DFT results

According to HISS, tetragonal MnInAl₂ (I4/mmm, No. 139) has a magnetic moment of 1.00 Bohr magnetons per atom. At the BEEF-vdW level, Cu3Au-type CrPt₃ (-1.5% isotropic strain within the (001) plane) shows a lowest Γ-point phonon frequency excluding acoustic modes (imaginary reported as negative) of 109.6 1/cm. At the DFT-LDA level, trigonal Pb₂TeCl₂ (P-3m1, No. 164) shows an electron band mass of 0.30 mₑ. According to PET-OMat-S (machine-learned potential), tetragonal ScPtCu (I4mm, No. 107) has a C44 of 44.31 GPa and a Poisson's ratio (Hill) of 0.362. At the SCAN+rVV10 level, CdTiO3 (Cmc21) (on the lattice of ZnTiO3) shows a calculated E_g of 2.70 eV. Measurements on unstrained CdTiO3 (phase not stated) find a band gap of 2.8 eV. According to PET-MAD-S 1.6+D3(BJ) (machine-learned potential), monoclinic CsSnFBr₂ (P2₁/m, No. 11) has a volume of 30.7 Å³ per atom. At the DFT-LDA level, tetragonal SrMgHfPt₂ (I-4m2, No. 119) shows an electronic DOS in a window of about ±0.2 eV centered on the Fermi energy of 0.630 states/eV per atom. At the HSE06 hybrid DFT level, orthorhombic InGa₂N₃ (Imm2, No. 44) shows a calculated direct band gap of 1.852 eV. According to r2SCAN+rVV10, rhombohedral Co₃PdGeSi₃ (R3, No. 146) has an electronic DOS in a window of about ±0.2 eV centered on the Fermi energy of 0.421 states/eV per atom. At the r2SCAN meta-GGA level, α-PbO2-type germanium oxide (-1.5% isotropic strain within the (001) plane) shows a lowest Γ-point phonon frequency excluding acoustic modes (imaginary reported as negative) of 205.9 1/cm, a direction-averaged optical dielectric constant of 4.045 and a static refractive index n(0) averaged over directions of 2.011. As measured, unstrained GeO2 (P42/mnm) has an electronic permittivity of 4.1 (in the basal plane). As measured, unstrained GeO2 (quartz, P3121) has a refractive index of 1.735. According to MACE-MPA-0 (machine-learned potential), YGa2Cu3O6 (C2/m) has a bulk modulus B of 127 GPa. At the DFT (PBEsol) level, monoclinic SrBi₅ (C2/m, No. 12) shows a volume of 32.1 Å³ per atom. At the r2SCAN+D3(BJ) level, orthorhombic ordered HfBr₂.₅Cl₀.₅ (Amm2, No. 38) shows a volume of 30.1 Å³ per atom. At the r2SCAN+rVV10 level, cubic Ru₂AlSi (Fm-3m, No. 225) (+1% [110] uniaxial strain, lateral dimensions fixed) shows an electronic DOS in a window of about ±0.2 eV centered on the Fermi energy of 0.396 states/eV per atom and an average electron speed at the Fermi level of 6.584 10⁵ m/s. At the rVV10 level, hexagonal WNbS₂Se₂ (P-6m2, No. 187) (remark: without LO-TO splitting) shows a highest phonon wavenumber at q = 0 (without LO–TO splitting) of 391 1/cm. According to HSE06 hybrid DFT, HfFeNiSi2 (I-4m2) has a lowest Γ-point phonon frequency excluding acoustic modes (imaginary reported as negative) of 135.0 1/cm. At the PET-MAD-S 1.6 (machine-learned potential) level, tetragonal Ag₂ZnGeTe₄ (I-42m, No. 121) shows a VRH shear modulus G of 16.51 GPa, a modulus of elasticity (Hill average) of 44.11 GPa, a C11 of 55.79 GPa, a C12 of 37.52 GPa, a C13 of 38.32 GPa and a C33 of 65.94 GPa. At the DFT (PBEsol) level, cubic ScPtCoIn (F-43m, No. 216) shows a magnetic moment of 0.26 Bohr magnetons per atom. According to HSEsol, tetragonal CsTaAs₂ (I-42d, No. 122) has a volume of 37.0 Å³ per atom. At the MACE-MPA-0 (machine-learned potential) level, orthorhombic ordered Cs₀.₂K₀.₈Cl₀.₂I₀.₈ (Immm, No. 71) shows a volume of 45.6 Å³ per atom. At the mBJ level, monoclinic ordered Cd₀.₇₅Hg₀.₂₅S₀.₂₅Te₀.₇₅ (Pm, No. 6) (pressurized to 6 GPa) shows a calculated E_g of 1.31 eV. At the HSE06 hybrid DFT level, pyrochlore Lu₂V₂O₇ (Fd-3m, No. 227) (pressurized to 9 GPa) shows a magnetic moment of 0.18 Bohr magnetons per atom. When Lu2V2O7 (pyrochlore, Fd-3m) at ambient pressure is measured, the saturation moment per atom is 0.169 μB (4.2 K). According to r2SCAN meta-GGA, CaMgPt2O6 (R3) (remark: doubtful) has an electron band mass of 1.73 mₑ. According to DFT-LDA, triclinic ordered YAl₀.₇₅Ga₀.₂₅O₃ (P-1, No. 2) has a ΔH_f of -3.57 eV atom⁻¹. According to r2SCAN meta-GGA, orthorhombic KTlSeS (Ima2, No. 46) (+2.25% [010] uniaxial strain) has a lowest Γ-point phonon frequency excluding acoustic modes (imaginary reported as negative) of 41.29 1/cm, a direction-averaged optical dielectric constant of 5.905 and a static refractive index n(0) averaged over directions of 2.430. At the r2SCAN meta-GGA level, rhombohedral ordered Cd₀.₄Zn₀.₆S₀.₂Se₀.₈ (R3m, No. 160) shows a lowest Γ-point phonon frequency excluding acoustic modes (imaginary reported as negative) of 28.17 1/cm. According to r2SCAN meta-GGA, RuIr7 (Fm-3m) has a volume of 14.1 Å³ per atom. At the PET-OMAD-S (machine-learned potential) level, SrPdSi3 (I4mm) shows a bulk modulus B of 90 GPa. At the r2SCAN+rVV10 level, trigonal GaPSiSe (P3m1, No. 156) shows an electron band mass of 0.30 mₑ. At the vdW-DF-cx level, rhombohedral ScLiSSe (R3m, No. 160) shows a calculated direct band gap of 2.090 eV. At the DFT (PBEsol) level, orthorhombic PtSi (Pnma) shows a Debye temperature derived from elastic moduli of 335.7 K. According to SevenNet-l3i5 (machine-learned potential), monoclinic Cu₂MgSnS₂Se₂ (C2, No. 5) has a lowest Γ-point phonon frequency excluding acoustic modes (imaginary reported as negative) of 50.16 1/cm.